{"compound": "monoclinic GeLiMnO₄", "space_group": "P2₁/m", "method": "PBE+U", "magnetization M [μ_B/atom]": 0.00}
{"compound": "rhombohedral As₂Ga₄NP", "space_group": "R3m", "method": "PET-MAD-S 1.6 (machine-learned potential)", "atomic volume [Å³ per atom]": 19.1}
{"compound": "orthorhombic ordered Ga₀.₅Al₀.₅N", "space_group": "Pmn2₁", "system": "-1.2% uniaxial strain along [100]", "method": "PET-OMat-S (machine-learned potential)", "atomic volume [Å³ per atom]": 11.1}
{"compound": "rhombohedral ordered Cr₂S₁.₅Se₁.₅", "space_group": "R3", "method": "HSE06", "theoretical direct gap E_g,dir [eV]": 0.783, "largest local spin magnetic moment μ_spin [Bohr magnetons]": 3.108}
{"compound": "tetragonal ordered Sr₀.₅Ca₀.₅ZrO₃", "space_group": "P4/mmm", "method": "PBEsol", "atomic volume [Å³ per atom]": 13.9}
{"compound": "LiAlTe2", "space_group": "R3m", "method": "MACE-MPA-0 (machine-learned potential)", "bulk elastic modulus [GPa]": 29}
{"compound": "Zn2HfSnO6", "space_group": "R3", "method": "PBE", "lattice parameter along the a axis [Å]": 5.340, "c [Å]": 14.41, "mass per unit volume [g/cm^3]": 7.335, "mean nearest-neighbour (NN) spacing [Å]": 2.005, "smallest first-neighbour distance of hafnium [Å]": 2.061, "longest Hf bond length in the first coordination shell [Å]": 2.152}
{"compound": "t-zirconia", "system": "-1.5% biaxial strain in the (001) plane, other dimensions held", "method": "SevenNet-l3i5 (machine-learned potential)", "E_strained − E_unstrained [meV atom⁻¹]": 8.979, "direction-averaged in-plane stress σ_ip (positive for tension) [GPa]": -8.253}
{"compound": "BaCoSO", "space_group": "Cmcm", "system": "+2% biaxial strain in the (100) plane", "method": "PBEsol+U", "largest local spin magnetic moment μ_spin [Bohr magnetons]": 2.618, "expt.": "unstrained BaCoSO (orthorhombic, BaZnSO type, Cmcm): ordered moment 3.017 μB (single crystal, for Co, 100 K, neutron Laue diffraction refinement)"}
{"compound": "orthorhombic NiPdSi₂", "space_group": "Pmn2₁", "method": "r2SCAN", "remark": "doubtful: it includes the strain energy of another functional's geometry", "formation energy [eV atom⁻¹]": -0.44}
{"compound": "rhombohedral chromium(III) sulfide", "space_group": "R-3", "method": "PBE", "lattice parameter along the a axis [Å]": 5.919, "c [Å]": 16.66, "mass per unit volume [g/cm^3]": 3.946, "mean nearest-neighbour (NN) spacing [Å]": 2.383, "expt.": "a = 5.936, c = 16.669 Å (powder, X-ray diffraction), density 3.77 g/cm³ (rhombohedral)"}
{"compound": "trigonal ordered Ga₀.₅Sc₀.₅N", "space_group": "P3m1", "method": "PET-OMAD-S (machine-learned potential)", "formation energy [eV atom⁻¹]": -1.14}
{"compound": "monoclinic MoW₂Zr", "space_group": "P2/m", "system": "at 5 GPa", "method": "MACE-MPA-0 (machine-learned potential)", "atomic volume [Å³ per atom]": 16.9}
{"compound": "hcp Co", "space_group": "P63/mmc", "method": "PBEsol", "remark": "doubtful", "average Fermi velocity [10⁵ m/s]": 3.524}
{"compound": "monoclinic manganese(II) chloride", "space_group": "C2/m", "system": "-1.2% biaxial strain in the (001) plane", "method": "rev-vdW-DF2", "largest local spin magnetic moment μ_spin [Bohr magnetons]": 4.392, "E_strained − E_unstrained [meV atom⁻¹]": 1.827, "direction-averaged in-plane stress σ_ip (positive for tension) [GPa]": -0.925}
{"compound": "benitoite-type BaO₉Si₃Ti", "method": "optB88-vdW", "theoretical band gap [eV]": 3.20}
{"compound": "S₄SnTa", "system": "isolated sheet", "method": "PBE", "electron work function [eV]": 5.58}
{"compound": "cubic Ba₂O₆SnTi", "space_group": "Fm-3m", "system": "+0.8% biaxial strain in the (001) plane", "method": "PET-OMat-S (machine-learned potential)", "atomic volume [Å³ per atom]": 14.0}
{"compound": "L12 FeNi3", "space_group": "Pm-3m", "method": "MACE-MPA-0 (machine-learned potential)", "atomic volume [Å³ per atom]": 11.2, "expt.": "volume 11.14 Å³/atom (diffraction)"}
{"compound": "tetragonal O₂SnZn", "space_group": "P4mm", "system": "at 3 GPa", "method": "r2SCAN+rVV10", "atomic volume [Å³ per atom]": 15.1}
{"compound": "CaTaO3", "space_group": "Pm-3m", "method": "PBEsol", "mass per unit volume [g/cm^3]": 7.048, "mean nearest-neighbour (NN) spacing [Å]": 2.159, "lattice parameter along the a axis [Å]": 3.987, "⟨d_NN⟩ (Ca site, 12-fold coordination) [Å]": 2.819}
{"compound": "tetragonal chromium monocarbide", "space_group": "I4/mmm", "system": "on the lattice of CrN", "method": "TPSS", "magnetization M [μ_B/atom]": 0.00}
{"compound": "Ni3N", "space_group": "P6322", "system": "-1% biaxial strain in the (0001) plane", "method": "PBE", "DOS near E_F (about ±0.2 eV) [states/eV per atom]": 0.610, "E_strained − E_unstrained [meV atom⁻¹]": 1.710, "direction-averaged in-plane stress σ_ip (positive for tension) [GPa]": -2.714}
{"compound": "trigonal ordered Sn₀.₂₅Si₀.₇₅", "space_group": "P3m1", "system": "-0.8% uniaxial strain along [11-20]", "method": "PET-OMAD-S (machine-learned potential)", "E_strained − E_unstrained [meV atom⁻¹]": 0.476, "σ (uniaxial, tension positive) [GPa]": -0.819}